First-principles data

With DFT (r2SCAN), we obtain for Rb2Ba3Ta2W2O15 (space group P-3m1) a heat of formation of -2.9 eV per atom.

Calculations on Ac2O2(O2) (space group C2/m) (temperature: 300) with hybrid DFT (HSE06) yield a κL along c at 300 K (HSE06, phonon BTE) of 6.09 W/(m K).

Calculations on 2H-WTe2 (space group P63/mmc) (temperature: 600, bands: hse06, carriers: electrons, doping: 19) with AMSET without the carriers' screening of phonons (r²SCAN's bands fitted to HSE06's, with spin-orbit coupling) yield an AMSET-calculated electron mobility μe at 600 K of 256 cm²/(V s), a second-best-axis μn at 600 K computed with AMSET of 294 cm²/(V s), a relative contribution of polar optical phonons to electron scattering in the pure crystal at 600 K of 76 %, an intrinsic electron–polar-phonon scattering rate at 600 K of 10.2 per ps, an AMSET-calculated mobility at 600 K for an electron concentration of 10¹⁹ cm⁻³ of 133 cm²/(V s) and an electron conductivity σn at 600 K (10¹⁹ electrons/cm³, AMSET) of 212 S/cm.

With r²SCAN+rVV10, we obtain for BaPo (space group P63/mmc) (temperature: 300) a r2SCAN Boltzmann-transport lattice thermal conductivity κl along the best-conducting direction at 300 K of 2.96 W/(m K), an average lattice thermal conductivity κL at 300 K without isotope scattering (Boltzmann transport equation, r2SCAN) of 2.52 W/(m K), a four-phonon scattering fraction for heat-carrying modes at 300 K from the Boltzmann transport equation with r2SCAN of 12.3 %, a Λ50 at 300 K (phonon BTE, r2SCAN) of 21.6 nm, a lattice thermal conductivity along the a axis at 300 K from the Boltzmann transport equation with r2SCAN of 2.30 W/(m K) and a κL along b at 300 K (r2SCAN, phonon BTE) of 2.30 W/(m K).

Calculations on B1 PbS with hybrid DFT (HSE06) yield an atomic volume of 27 Å³/atom. Experimentally, it has a volume of 26.15 Å³/atom (diffraction).

With DFT (r2SCAN), we obtain for Li2PtIn (space group P63/mmc) a ⟨ε2^inter⟩ (λ = 800–2500 nm) of 16.8, a volume-normalized absorption cross-section of a small spherical particle in water, averaged over λ = 700–1350 nm of 6.7 μm² per μm³ and a volume-normalized absorption cross-section of a small spherical particle in water, averaged over λ = 400–700 nm of 32.5 μm² per μm³.

With r²SCANh, we obtain for ordered PbZr0.5Ti0.5O3 (space group R3m) (remark: without LO-TO splitting) a maximum zone-center phonon frequency (no LO-TO splitting) of 817 cm⁻¹.

With r²SCAN+rVV10, we obtain for CsLaIn4I8 (space group P1) a bulk modulus B0 of 14 GPa.

With Eliashberg theory (on r²SCAN's linear response, with PBEsol's spin-orbit correction), we obtain for Pt3Te2 (space group C2/m) (spin-orbit: if heavy) a superconducting transition temperature from isotropic Eliashberg theory of 0.0 K, a superconducting transition temperature from anisotropic Eliashberg theory in r2SCAN, including any correction for spin-orbit coupling of 0.1 K, an electron-phonon mass enhancement parameter λ of 0.37, a r2SCAN logarithmically averaged phonon energy ħω_log, with the spin-orbit coupling correction if any of 8.3 meV, a γ (r2SCAN, with SOC correction if any) of 6.33 mJ/(mol K²) and a λ × mean-squared phonon energy from r2SCAN (SOC correction included, if any) of 46 meV².

With r²SCAN+rVV10, we obtain for AgInTeSe (space group Cc) a crystal density of 5.86 g cm⁻³, a decomposition energy (negative if stable) of 7 meV/atom and a cohesive energy per atom of 3.16 eV per atom.

With DFT (PBEsol), we obtain for the ordered Hf0.5Ti0.5Pt2Zn(112) surface (space group P4/mmm) a surface energy γ of 1.7 J m⁻².

Calculations on AcCrS3 (space group Pnma) with hybrid DFT (HSE06) yield an atomic volume of 22 Å³/atom.

With hybrid DFT (HSE06), we obtain for CuIn3P2Te2 (space group P-4m2) a theoretical direct band gap of 0.81 eV and a theoretical Eg (with SOC) of 0.63 eV.

Calculations on HfSnO4 (space group Pmc21) with PBE0 yield an atomic volume of 14 Å³/atom.

With r²SCAN+rVV10, we obtain for ordered In0.5Ga0.5Te (space group I-42d) a heat of formation of -0.3 eV per atom.

Calculations on Cs4CdGa12Sb6P4 (space group I-43m) with DFT (r2SCAN) yield a crystal density of 5.60 g cm⁻³, a decomposition energy (negative if stable) of 22 meV/atom and a cohesive energy per atom of 2.87 eV per atom.

With SCAN, we obtain for chalcopyrite CuAlS2 a theoretical bandgap energy of 2.3 eV. In experiments on CuAlS2 (I-42d), the band gap is 3.4 eV.

With PBEsol+DMFT at 600 K with no U on the anions, paramagnetic, we obtain for Sr7Ru3O13 (space group P4/mmm) (double counting: following, bands: pbesol, kelvin: 600, wavelength: 633) a lowest plasmon energy ħω_p from DMFT (highest-conductivity or averaged polarization) of 1.43 eV.

Calculations on Ca3Zr4TaN8 (space group R-3m) with DFT (r2SCAN) yield a minimum principal-axis plasma energy ħω_p,min of 4.60 eV, a median-to-maximum ratio of the plasma frequencies along the three principal axes of 1, an integrated solar absorptance A_sol of an optically flat surface of 51 %, a light transmittance τv of a layer of thickness 200 nm under daylight illumination of 21 %, a −ε1/ε2 at 555 nm of 0.00 and an optical reflectivity at a wavelength of 555 nm of 5 %.

With r²SCAN+rVV10, we obtain for Si3C2S2 (space group P-4m2) a heat of formation of -0.4 eV per atom.

Calculations on BaCa2LaIr (space group P4/mmm) with DFT (r2SCAN) yield a ⟨ε2^inter⟩ (λ = 800–2500 nm) of 31.1, a volume-normalized absorption cross-section of a small spherical particle in water, averaged over λ = 700–1350 nm of 7.2 μm² per μm³ and a volume-normalized absorption cross-section of a small spherical particle in water, averaged over λ = 400–700 nm of 31.1 μm² per μm³.

Calculations on TiAl3-type TaNi3 with DFT (PBEsol) yield an atomic volume of 12 Å³/atom. In the lab, it shows a volume of 12.26 Å³/atom (diffraction).

With hybrid DFT (HSE06), we obtain for AgInGa2As2S2 (space group Pmc21) an atomic volume of 24 Å³/atom.

Calculations on Tb2Au2Sn (space group P4/mbm) with DFT (r2SCAN) yield a bulk modulus B0 of 92 GPa.